Calculated properties

Within PBEsol+DMFT, NbPtS4 (#10) is found to have a calculated electronic band gap of 0.00 eV.

Within r2SCAN+D3(BJ), NaCuF3 (#62) is found to have a calculated electronic band gap of 0.91 eV.

Within r²SCAN, a sheet of ScHfTe4 (P2/m) (2 layers) is found to have a calculated electronic band gap of 0.00 eV.

Within r2SCAN+rVV10, HfNi6Zn (P-6m2) is found to have a calculated electronic band gap of 0.00 eV.

the (100) ordered Hf0.5Ti0.5B2 surface (#119) (8.0 Å thick layer) was studied in GGA-PBEsol, where its calculated electronic band gap equals 0.00 eV.

Within HSE, the (110) Hf5In surface (#123) (6.6 Å thick layer) is found to have a calculated electronic band gap of 0.00 eV.

Within PBEsol+DMFT, the (110) quaternary Heusler MnRhCoSn surface (#216) (6.4 Å thick layer) is found to have a calculated electronic band gap of 0.00 eV.

Within RS-DDH, RbCO (Fmmm) is found to have a calculated electronic band gap of 4.88 eV.

Within HSE, the (100) BaNiSnGe2 surface (#107) (4.6 Å thick layer) is found to have a calculated electronic band gap of 0.00 eV.

Within HISS, the (111) Mn3Rh surface (#221) (4.1 Å thick layer) is found to have a calculated electronic band gap of 0.00 eV.

Within GGA-PBEsol, the (100) Co3Cu4 surface (#107) (3.7 Å thick layer) is found to have a calculated electronic band gap of 0.00 eV.

Nb3In (#123) was studied in optB88-vdW, where its calculated electronic band gap equals 0.00 eV. In the lab, Nb3In (Pm-3n) shows a band gap of 0 eV (a metal, no gap).

Within rVV10, the (100) TiRhCu2 surface (#139) (3.6 Å thick layer) is found to have a calculated electronic band gap of 0.00 eV.

Within rVV10+SOC, TiAuAl (#107) is found to have a calculated electronic band gap of 0.00 eV.

Y3Sb2S (#164) was studied in r2SCAN+rVV10, where its calculated electronic band gap equals 0.00 eV.

GaAlTeS (P3m1) was studied in M06-SX, where its calculated electronic band gap equals 1.71 eV.

TiSn2 (#70) was studied in HSEsol, where its calculated electronic band gap equals 0.00 eV.

Within SG4, the (10-11) ω-Ti surface (11.4 Å thick layer) is found to have a calculated electronic band gap of 0.00 eV. Experimentally, bulk Ti (P63/mmc) has a band gap of 0 eV (a metal, no gap).

A thin film exposing the (10-10) face of K2AlF6 (roughly 10 angstroms thick, using the ordered phase's crystallographic axes, outermost potassium atoms replaced by rubidium) was studied in HSE12, where its calculated electronic band gap equals 0.00 eV.

Within r²SCAN, Zr4FeCu3 (#123) is found to have a calculated electronic band gap of 0.00 eV.

Within BEEF-vdW, the (100) Au2CuIn surface (#139) (6.3 Å thick layer) is found to have a calculated electronic band gap of 0.00 eV.

Within HISS+SOC, the (001) surface of YAgSnTe3 (P21/m) (9.4 Å film) is found to have a calculated electronic band gap of 1.62 eV.

Within HISS, the (100) Ga4AlN3P2 surface (#5) (15.4 Å thick layer) is found to have a calculated electronic band gap of 1.54 eV.

The (11-20) surface of Ba2Ga3Si (P-6m2) (8.6 Å film) was studied in r²SCAN, where its calculated electronic band gap equals 0.00 eV.

Within HSE, the (10-10) Pb5SnS4Se2 surface (#164) (3.6 Å thick layer) is found to have a calculated electronic band gap of 0.97 eV.

Within r2SCAN+D3(BJ), the (001) LiAlSi2O6 surface (#15) (4.9 Å thick layer) is found to have a calculated electronic band gap of 3.55 eV.

Within rVV10, Hf3Ti2S5Se5 (#8) is found to have a calculated electronic band gap of 0.00 eV.

Within LDA, wurtzite ZnS (P63mc) is found to have a calculated electronic band gap of 1.88 eV. As measured, it has a band gap of 3.91 eV (2H, 2 K, gap at Gamma).

the (001) ordered Zr0.5Ti0.5O2 surface (#12) (21.7 Å thick layer) was studied in HSE, where its calculated electronic band gap equals 4.13 eV. In experiments on bulk Zr0.5Ti0.5O2 (alloy, Pbcn), the band gap is 3.65 eV (diffuse reflectance at room temperature).

SrNiCu2 (#166) was studied in PBEsol+DMFT, where its calculated electronic band gap equals 0.00 eV.

ZrSn2Se6 (R-3) was studied in HSE06+D3, where its calculated electronic band gap equals 0.94 eV.

Y2Pd6Sb3 (#189) was studied in HSE, where its calculated electronic band gap equals 0.00 eV.